DFT results

Crystal  Space group  System  measured  Method  Remark  Result
Nb2ZrCaO8  No. 119  -  -  HSE06  -  calculated E_g^dir 4.813 eV; 50th-percentile optical transition energy 9.702 eV
UAsTe  No. 129  (001) biaxial strain, ε = +3%  -  MACE-MPA-0 (machine-learned potential)  -  strain energy E_s 15.93 meV/atom; average in-plane normal stress (+ tensile, − compressive) 3.337 GPa
CuNb2Ti  No. 99  -  -  r²SCAN  -  lattice constant a 3.290 Å; c lattice constant 5.981 Å; density ρ 7.625 g/cc; mean NN distance 2.754 Å
PbCu2BeTe4  No. 82  -  -  PET-MAD-S 1.6 (machine-learned potential)  -  ΔH_f -0.22 eV per atom
NiCo3Ti2SiGe3  No. 1  -1% [100] uniaxial strain  -  r²SCAN  -  first-shell Ti bond distance (max.) 3.218 Å; mean strain normal to the load axis 0.245 %
WGe2  No. 180  -  -  PET-OMAD-S (machine-learned potential)  -  ΔH_f 0.02 eV per atom
Mn4FeAl2O  P-3m1  -  -  GAM  -  total magnetic moment per atom 2.30 Bohr magnetons per atom
Al3NiCuIrSc3  No. 189  -  -  PBEsol  -  ΔH_f -0.65 eV per atom
Ta3Ru4Ti  I4/mmm  -  -  HSE06  -  volume 15.3 Å3/atom
TiCl2  Fmm2  -  -  HSE06+D3  -  volume 19.2 Å3/atom
InTa2Se2S2  No. 9  Cc ordering, 57% unlike pairs  -  PET-OMat-S (machine-learned potential)  -  ΔH_f -0.86 eV per atom
AuNa3Te2  No. 214  -  -  M08-SO  -  calculated E_g^dir 4.176 eV
PtIrSr2  No. 160  -  -  optB86b-vdW  -  mean density of states in a window of roughly ±0.2 eV centred on E_F 0.852 states/eV per atom; Fermi-surface average of v_F 2.854 10⁵ m/s
rock-salt HfC  -  -  a = 4.64 Å, density 12.3 g/cm³ (fcc)  PBEsol  -  lattice constant a 4.609 Å; density ρ 12.92 g/cc; mean NN distance 2.305 Å
AgNi  No. 51  non-spin-polarized  -  RPA@PBEsol  doubtful: it includes the strain energy of another functional's geometry  energy with respect to the ferromagnetically initialized state 10.26 meV per Ni atom
Ag3PS4  No. 121  (001) biaxial strain, ε = -2%  unstrained Ag3PS4 (Pmn21): optical gap 2.43 eV (at room temperature, by diffuse reflectance)  evGW@r²SCAN  -  calculated bandgap energy 2.41 eV
L12 Pd3Ti  -  under biaxial strain of -3% in the (111) plane, other dimensions fixed  -  HSE06  -  mean density of states in a window of roughly ±0.2 eV centred on E_F 0.230 states/eV per atom; Fermi-surface average of v_F 4.148 10⁵ m/s
ordered Ga0.4Al0.6Sb  No. 8  -  -  PBEsol  -  volume 29.0 Å3/atom
W4MoGe3  I4/mcm  -  -  r²SCAN+SOC  -  volume 15.0 Å3/atom
O  Cmcm  -  -  DSH  -  calculated E_g^dir 2.991 eV; 50th-percentile optical transition energy 4.313 eV
Zn2HgCdS4  No. 6  same cell size and shape as CdHgZn2Se4  -  Stillinger-Weber (force field)  -  B_0 53 GPa
GaAl2As3  P3m1  +3.6% biaxial strain in the (0001) plane  -  PET-OMat-S+D3(BJ) (machine-learned potential)  -  volume 24.1 Å3/atom
cementite-type Ni3C  -  -  -  PBEsol  -  volume 9.0 Å3/atom
PdTe  No. 216  -  PdTe (P63/mmc): volume 21.17 Å³/atom (diffraction)  PBEsol  -  volume 26.3 Å3/atom